Within DFT-LDA, cubic Pb2ScTaO6 [Fm-3m, #225] is found to have a volume of 12.9 Å³ per atom.

Within r2SCAN meta-GGA, Cr1 Mo2 N4 Ta1 [P-3m1, #164] is found to have a density of states within about 0.2 eV of the Fermi level of 0.446 states/eV per atom, a shear modulus (Hill average) of 223.9 GPa, a Young's modulus (Hill average) of 556.4 GPa, an elastic constant C11 of 621.2 GPa, an elastic constant C12 of 221.2 GPa and an elastic constant C13 of 196.5 GPa.

1T''-VTe2 [C2/m] (+2% biaxial strain in the (010) plane) was studied in rev-vdW-DF2, where its volume equals 24.9 Å³ per atom.

Al1 C1 Lu1 [Cmcm, #63] was studied in PET-MAD-S 1.6 (machine-learned potential), where its lowest optical phonon at the zone centre (negative if imaginary) equals 121.3 cm⁻¹.

Within TM, Ag1 Ni2 Sn1 [Ama2, #40] (under 8 GPa) is found to have a density of states within about 0.2 eV of the Fermi level of 0.601 states/eV per atom.

Within r²SCAN+rVV10, HfSn2S3Se3 [R3] is found to have a volume of 24.8 Å³ per atom.

Cd5 S6 Se1 Zn2 [R3m, #160] (-1% axial strain in the [0001] direction) was studied in r2SCAN meta-GGA, where its volume equals 24.1 Å³ per atom.

Mg2 N2 Ni3 Y3 [R-3m, #166] was studied in DFT (PBEsol), where its theoretical band gap equals 0.00 eV.

Within r2SCAN meta-GGA, Al10 Co3 Ni1 Ti2 [Amm2, #38] (-1.6% axial strain in the [010] direction) is found to have a volume of 13.4 Å³ per atom.

Within rVV10, C6H6IAs [P21/m, #11] is found to have an energy of formation of 0.01 eV per atom.

Within PBEsol+D3(BJ), Ga8Se5S3 [P3m1] is found to have a theoretical band gap of 0.94 eV.

Hf1 Nb4 [C2/m, #12] was studied in vdW-DF2, where its volume equals 20.0 Å³ per atom.

Within r2SCAN meta-GGA, Co3 In3 Ni2 Pd4 [P3m1, #156] is found to have a volume of 14.8 Å³ per atom.

Within EV93, Cd1 Pb5 Se3 Te3 [P3m1, #156] is found to have a theoretical band gap of 0.89 eV.

Al4 Ca1 Sc1 [Pmma, #51] was studied in r2SCAN meta-GGA, where its density of states within about 0.4 eV of the Fermi level equals 0.476 states/eV per atom.

Fe4 Ga1 Ir2 Sn1 [P-4m2, #115] was studied in DFT (PBEsol), where its density of states within about 0.2 eV of the Fermi level equals 0.558 states/eV per atom, its spin polarisation near the Fermi level equals -36.05 %, its shear modulus (Hill average) equals 54.38 GPa, its Young's modulus (Hill average) equals 150.2 GPa, its elastic constant C11 equals 328.1 GPa and its elastic constant C12 equals 111.5 GPa.

La4CuPdSn8 [Cm] was studied in r2SCAN meta-GGA, where its volume equals 27.2 Å³ per atom.

MgMn2HgSTe3 [Pm] was studied in PET-OMat-S (machine-learned potential) (remark: not the ground state), where its bulk modulus equals 37 GPa.

Ag3 Cd2 Cu1 Ge2 S2 Te6 [P1, #1] (under 4 GPa) was studied in HSE06 hybrid DFT, where its lattice constant a equals 7.279 Å, its lattice constant b equals 7.340 Å, its lattice constant c equals 8.423 Å, its density equals 6.156 g/cm³, its mean distance to the nearest neighbour equals 2.441 Å and its shortest distance from Cd to its first shell of neighbours equals 2.590 Å.

MoW3Te8 [P-1] was studied in r²SCAN+D3(BJ), where its density equals 8.866 g/cm³, its mean distance to the nearest neighbour equals 2.739 Å, its lattice constant a equals 6.996 Å, its lattice constant b equals 7.189 Å and its lattice constant c equals 14.65 Å.

Ga1 Mo1 Ti4 [P4/mcc, #124] was studied in DFT (PBEsol) (remark: without LO-TO splitting), where its top optical phonon equals 292 cm⁻¹.

C2 N2 S1 [Pbca, #61] (+3% (100) biaxial strain) was studied in rVV10, where its volume equals 17.5 Å³ per atom. Experiment gives unstrained C2 N2 S1 (Pbca) a volume of 18.88 Å³/atom (diffraction).

LaNi4Si [Cmmm] was studied in SevenNet-l3i5 (machine-learned potential), where its energy of formation equals -0.57 eV per atom.

Within PBEsol+D3, α-cristobalite SiO2 [P41212] (+3% shear strain between [001] and [110]) is found to have a theoretical smallest direct gap of 5.739 eV. Experimentally, unstrained SiO2 (P42/mnm) has an optical gap of 8.75 eV (single crystal, 290 K, optical absorption threshold).